Simulation summary

[r2SCAN] AlCuGeP4Si in I-4, #82: bulk modulus = 97 GPa
[r2SCAN] AgTiTa6S14 in P63/m: bulk modulus = 47 GPa
[r2SCAN] AlCo4Fe3 in Im-3m, #229: bulk modulus = 202 GPa
[r2SCAN] B12Si2Sm3 in Cmmm, #65: bulk modulus = 160 GPa
[r2SCAN] As2Ni4Y in P4_2/mnm, #136: bulk modulus = 160 GPa
[r2SCAN] C16Si15Ti in P3m1, #156: bulk modulus = 222 GPa
[r2SCAN] CHf8N4 in R-3m, #166: bulk modulus = 205 GPa
[r2SCAN] RhZnAl2 in I4/mmm: bulk modulus = 153 GPa
[r2SCAN] AlLiN4Si2 in I-4, #82: bulk modulus = 203 GPa
[r2SCAN] SSe6 in C2, #5: bulk modulus = 13 GPa
[r2SCAN] Hf7O16Sn in P2, #3: bulk modulus = 191 GPa
[r2SCAN] Al4Gd3NO11Si in F222, #22: bulk modulus = 187 GPa
[r2SCAN] C2CoHo in Amm2, #38: bulk modulus = 186 GPa
[r2SCAN] K2Mo2O7 in C2/m: bulk modulus = 22 GPa
[r2SCAN] Ag2BiO4 in C2/c, #15: bulk modulus = 134 GPa
[r2SCAN] C26Lu6ThZr20 in Fm-3m, #225: bulk modulus = 193 GPa
[r2SCAN] Sc3As2Se in Immm: bulk modulus = 90 GPa
[r2SCAN] LiV6O7 in R-3m: bulk modulus = 169 GPa
[r2SCAN] Ge9Mg7O24 in P2, #3: bulk modulus = 109 GPa
[r²SCAN+rVV10] alpha-O2Pt in P-3m1, #164: bulk modulus = 100 GPa [expt.: O2Pt (Pa-3): bulk modulus 314 GPa]
[r2SCAN] NiIr3Pt3Ag3 in R-3m: bulk modulus = 206 GPa
[r2SCAN] Ca4GdNO4 in I4/m, #87: bulk modulus = 121 GPa
[LDA] SrRh6SbAs3 in P-6m2: bulk modulus = 191 GPa
[r²SCAN+rVV10] Cs4SnS4 in P-43n: bulk modulus = 21 GPa
[r2SCAN] Ga3Ti in Pm-3m, #221: bulk modulus = 105 GPa
[r2SCAN] BeIr2Si in P4/mmm, #123: bulk modulus = 284 GPa
[r²SCAN+rVV10] InNa2PdPt in Cc, #9: bulk modulus = 43 GPa
[r²SCAN+rVV10] MgHgSe2 in Pmn21: bulk modulus = 51 GPa
[r2SCAN] AuCu3N8P4 in P-4, #81: bulk modulus = 213 GPa
[r2SCAN] monoclinic double perovskite NbO6Sr2Y: bulk modulus = 147 GPa
[r2SCAN] CaPtSi in P2_13, #198: bulk modulus = 92 GPa
[r2SCAN] Al7FMnNb8O31 in Cm, #8: bulk modulus = 178 GPa